Calculated properties

Within DFT (PBEsol), K₄Br₃Cl (space group Imm2) is found to have a CBM effective mass of 0.47 m0.

Within HSE06 hybrid DFT, SrZn₂PbTeSe₃ (space group Pm) is found to have a ⟨d⟩ from the Zn site to its 6 NNs of 3.070 Å.

CaAl₂As₂ (space group R-3m) was studied in DFT-LDA, where its bulk modulus equals 66 GPa.

RuSn (space group P6₃/mmc) was studied in r2SCAN meta-GGA, where its minimum optical phonon frequency ω_min at the Γ point (imaginary modes negative) equals 116.3 cm^-1.

HgZn₃SeTe₃ (space group Amm2) was studied in Stillinger-Weber (force field), where its volume equals 28.1 Å³/atom.

lithium aluminum selenide (LiAlSe₂) (space group I4/mcm) was studied in DFT (PBEsol), where its CBM effective mass equals 0.21 m0.

In₂Al₂PSb₂As (space group C2) was studied in PET-OMAD-S (machine-learned potential), where its isotropic shear modulus μ (Hill approximation) equals 26.55 GPa, its modulus of elasticity (Hill average) equals 68.70 GPa, its Poisson's ratio ν_H in the Hill approximation equals 0.294, its Vickers hardness (empirical model) equals 4.009 GPa, its longitudinal wave velocity of the polycrystalline aggregate equals 4.366 km s⁻¹ and its transverse wave speed c_T in a polycrystalline solid equals 2.359 km s⁻¹.

BaMgSe₂ (space group Pmmn) was studied in r2SCAN meta-GGA, where its hole effective mass (harmonic mean over directions) equals 0.516 m0 and its highest Γ-point phonon frequency of the simulation cell equals 290.2 cm^-1.

Ti4IrZn (space group P4/mmm) was studied in HSE06 hybrid DFT, where its volume equals 15.7 Å³/atom.

InSb-IV (space group Cmcm) (-1.2% uniaxial strain along [001]) was studied in r²SCAN-L (remark: doubtful: it relaxed to a cell whose proportions differ from the given one's by over 8%), where its density of states within about 0.4 eV of the Fermi energy equals 0.400 states/eV per atom, its energy difference ΔE with respect to the unstrained lattice equals -0.076 meV atom⁻¹ and its σ (uniaxial, tension positive) equals -0.505 GPa.

Within HSE06 hybrid DFT, MgY₃C (space group Pm-3m) is found to have a volume of 24.9 Å³/atom.

silicon diselenide (SiSe₂) (space group I-42d) ((001) biaxial strain, ε = +1.2%) was studied in DFT (PBEsol), where its minimum optical phonon frequency ω_min at the Γ point (imaginary modes negative) equals 64.42 cm^-1, its lattice thermal conductivity at room temperature, averaged over x, y and z equals 4.711 W/(m·K), its κ_L (⊥ c, 300 K) equals 4.486 W/(m·K), its κ_L,c(300 K) equals 5.161 W/(m·K) and its Tr(κ_L)/3 at room temperature with zero isotopic mass variance equals 4.902 W/(m·K).

Ba2Mg2As2O (space group P63/mmc) was studied in DFT (PBEsol), where its computed direct gap E_g,dir equals 1.344 eV.

Within r2SCAN meta-GGA, CaAg₅ (space group F-43m) is found to have a density of states within about 0.2 eV of the Fermi energy of 0.404 states/eV per atom.

IrRuO₄ (space group Cmmm) (superlattice with 1/1 periodicity) was studied in HSE06 hybrid DFT, where its computed band gap equals 0.00 eV.

PtNi (space group R-3m) (-0.5% biaxial strain in the (11-20) plane) was studied in DFT (PBEsol), where its density of states within about 0.2 eV of the Fermi energy equals 1.471 states/eV per atom, its average Fermi velocity equals 3.339 10⁵ m/s, its spin polarization around the Fermi energy equals -62.10 %, its max. atomic spin moment m_s equals 0.761 Bohr magnetons, its energy difference ΔE with respect to the unstrained lattice equals 0.861 meV atom⁻¹ and its mean in-plane stress σ_∥ (positive = tensile) equals -2.171 GPa. Experiment gives unstrained Ni0.5Pt0.5 (alloy, Fm-3m) an ordered moment of 0.28 μB (for Ni, magnetic diffuse neutron scattering).

Within DFT (PBEsol), Au4ZrS4 (space group I-42m) is found to have a ΔE_f of -0.32 eV atom⁻¹.

2H-tungsten diselenide (space group P6₃/mmc) (+1% axial strain in the [11-20] direction) was studied in MACE-MPA-0+D3(BJ) (machine-learned potential), where its energy difference ΔE with respect to the unstrained lattice equals 1.156 meV atom⁻¹ and its σ (uniaxial, tension positive) equals 1.765 GPa.

zirconium germanate (ZrGeO₄) (space group Cmmm) ((001) biaxial strain, ε = +3%) was studied in GAM, where its energy difference ΔE with respect to the unstrained lattice equals 17.28 meV atom⁻¹ and its mean in-plane stress σ_∥ (positive = tensile) equals 8.022 GPa.

La₃AuGa₂ (space group P4/mmm) was studied in HSE12, where its minimum optical phonon frequency ω_min at the Γ point (imaginary modes negative) equals 44.36 cm^-1.

SrSn₂Sb₂ (space group R-3m) (in the unit cell of SrAl₂Sb₂) was studied in OFR2, where its computed band gap equals 0.00 eV.

Within r2SCAN meta-GGA, Ac₂SeSBr₂ (space group P-4m2) ((001) biaxial strain, ε = +1.5%) is found to have a minimum optical phonon frequency ω_min at the Γ point (imaginary modes negative) of 50.28 cm^-1, an ε_∞ (isotropic average) of 4.514, a zero-frequency electronic refractive index (directional average) of 2.125 and a birefringence (n_e − n_o) of -0.113.

Ti₃MoIr₂ (space group Cmmm) ((001) biaxial strain, ε = +0.5%) was studied in MACE-MPA-0 (machine-learned potential), where its volume equals 15.2 Å³/atom.

TiRuRhIn (space group F-43m) was studied in PET-MAD-S 1.6 (machine-learned potential), where its volume equals 15.4 Å³/atom.